First-principles data

We ran GGA-PBE on a neutral Ge monovacancy (V_Ge) in Mg2GeSiO6 in R3 (40-atom simulation cell, with respect to the elemental phases) and found that its formation energy is 9.96 eV.
When a MnFe5(100) slab in P2/m (t_film = 4.8 Å) is calculated with PET-OMat-S (machine-learned potential), the surface formation energy is 2.74 J m⁻².
When Pb substituting for Ag in chalcopyrite AgInS2 in I-42d (1 in 8) is calculated with vdW-DF-cx (remark: doubtful: it includes the strain energy of another functional's geometry), the energy of substitution is 0.72 eV.
We ran PET-OMat-S+D3(BJ) (machine-learned potential) on Bi3SbS4Br4 in Pm and found that its E_f is -0.73 eV per atom.
We ran GGA-PBE on a hcp technetium(10-10) slab in P63/mmc (t_film = 11.8 Å) and found that its WF is 4.53 eV. Experimentally, Tc (P63/mmc) has a work function of 4.58 eV (polycrystal).
When InAlSb2 in R3m is calculated with HSE06@PBE, the calculated lowest direct band-gap energy E_dir is 0.776 eV.
We ran r²SCAN on an InScO3(11-20) slab in P3m1 (t_film = 8.4 Å) and found that its conduction band minimum below the vacuum level is 3.48 eV.
When a neutral Ru vacancy in RuRhAl2 in P4/mmm (32-atom cell) is calculated with GGA-PBEsol (remark: doubtful), the D(E) averaged from about 0.4 eV below to about 0.4 eV above E_F is 0.363 states/eV per atom.
We ran GGA-PBEsol on Cu2Al3 in C2/m and found that its minimum distance between any two atoms is 2.548 Å.
We ran GGA-PBEsol on a Li2AgP(0001) slab in P63/mmc (t_film = 15.2 Å) and found that its surface formation energy is 0.49 J m⁻².
We ran GGA-PBE on a neutral Si-on-Ti antisite (Si_Ti) (site 1 of 2) in ZrTi3Si8 in C222 (24-atom simulation cell, with respect to the elemental phases) (remark: doubtful: it includes the strain energy of another functional's geometry) and found that its formation energy is 4.02 eV.
We ran PBE+D3(BJ) on an isolated sheet of CaCdBr4 in C2/m (number of layers: 1) and found that its energy of cleavage is 0.19 J m⁻².
We ran AM05 on the (110) face of indium arsenide (InAs) (t_film = 17.2 Å) (remark: doubtful: it includes the strain energy of another functional's geometry) and found that its surface formation energy is 0.47 J m⁻². In the lab, it shows a surface energy of 0.43 J/m² (single crystal, (110) face, indentation).
We ran GGA-PBE on a WGeSi(110) slab in I4mm (t_film = 11.5 Å) (remark: doubtful: it includes the strain energy of another functional's geometry) and found that its surface formation energy is 1.96 J m⁻².
We ran r²SCAN on an Al3NPAs(11-20) slab in P3m1 (t_film = 3.7 Å) and found that its nearest-neighbor distance averaged over all atoms is 2.084 Å, its slab thickness d between the centres of the outermost atoms is 2.473 Å and its minimum distance between any two atoms is 1.804 Å.
When TiVSi4 in F222 is calculated with GGA-PBE, the V/N is 13.4 Å3/atom.
When In3Ga3Sb5As in Cm is calculated with r²SCAN, the V/N is 30.8 Å3/atom.
We ran r²SCAN on MgZn3Cl8 in P1 and found that its V/N is 25.9 Å3/atom.
We ran r²SCAN on substitutional Pb on the As site (Pb_As) in NbSiAs in P4/nmm (1-in-8 replacement) and found that its energy of substitution is 1.92 eV.
When 2H-molybdenum ditelluride is calculated with HSE03, the calculated band gap is 1.06 eV. Experiment gives it a band gap of 0.85 eV (ionic gate spectroscopy).
We ran GGA-PBEsol on beta-cesium chromium trichloride (remark: not the ground state) and found that its E_f is -1.44 eV per atom.
When the (10-11) surface of Li2SnN2 in P-3m1 (7.6 Å film) is calculated with PW91, the ionization potential is 3.77 eV.
When substitutional Mn (Mn_Ta) in alpha-tantalum (6.25% Mn substitution) is calculated with GGA-PBE, the D(E) averaged from about 0.4 eV below to about 0.4 eV above E_F is 1.212 states/eV per atom.
When a Pb2CGe(11-20) slab in R3m (t_film = 4.9 Å) is calculated with LDA, the WF is 4.22 eV.
We ran GGA-PBEsol on Mo substituting for Ta (site 1 of 2) in LiAgTa2O6 in R3 (1 in 8) (remark: doubtful) and found that its total spin magnetic moment of the cell is 0.333 μ_B and its highest spin magnetic moment among all atomic sites is 0.137 μ_B.
We ran r²SCAN on ZrTiNbN3 in Imm2 and found that its a is 3.117 Å, its lattice parameter b is 4.412 Å and its lattice parameter c is 9.423 Å.
When a sheet of BeCl2 in P-3m1 (3 layers) is calculated with rev-vdW-DF2, the calculated lowest direct band-gap energy E_dir is 6.235 eV.
When substitutional Y on the Zr site (Y_Zr) in anatase-type zirconia (1-in-10 replacement) is calculated with GGA-PBEsol, the total spin magnetic moment of the cell is 1 μ_B and the highest spin magnetic moment among all atomic sites is 0.094 μ_B.
When a neutral Si vacancy (next to 1 C) in Si4CGe3 in Amm2 (32-atom cell, from the pure elements) is calculated with PET-MAD-S 1.6 (machine-learned potential), the formation energy is 1.62 eV.
We ran PET-OMAD-S (machine-learned potential) on rock-salt scandium nitride in Fm-3m and found that its bulk modulus B_0 is 192 GPa. In the lab, it shows a bulk modulus of 221 GPa (powder, synchrotron XRD in a diamond anvil cell to 53.9 GPa).
We ran GGA-PBEsol on a neutral Al monovacancy (V_Al) (next to 2 Cu and 5 Pt) in Pt3CuAl4 in R3 (32-atom simulation cell, with respect to the elemental phases) and found that its formation energy is 1.72 eV.
We ran GGA-PBE on a NaAlGe(100) slab in P4/nmm (t_film = 6.2 Å) and found that its WF is 3.67 eV.